Calculated properties

Q: What does r2SCAN+rVV10 give for PtBaSi (P2_13)?
A: The volume is 24 Å³/atom.

Q: What does LAK give for Mg3BaCsP3 (P4/nmm)?
A: The volume is 26 Å³/atom.

Task: estimate the r2SCAN result for TlZn4KSb4 (Pmc2_1).
Answer: volume 27 Å³/atom

Task: estimate the r2SCAN result for SnZnCa (F-43m).
Answer: volume 25 Å³/atom
Measurements on SnZnCa (P63mc) find a volume of 23.86 Å³/atom (diffraction).

Q: What does r2SCAN give for Sc2LiC (P-3m1)?
A: The volume is 20 Å³/atom.

Task: estimate the HSE06 result for BeK2F4 (F-43m).
Answer: volume 15 Å³/atom
In the lab, BeK2F4 (Pnma) shows a volume of 14.41 Å³/atom (diffraction).

Q: What does PBE give for CuNi5P (P4/mmm)?
A: The volume is 11 Å³/atom.

Q: What does PBE give for PbI2 (P6_3mc)?
A: The volume is 49 Å³/atom.
Experimentally, it has a volume of 41.84 Å³/atom (diffraction).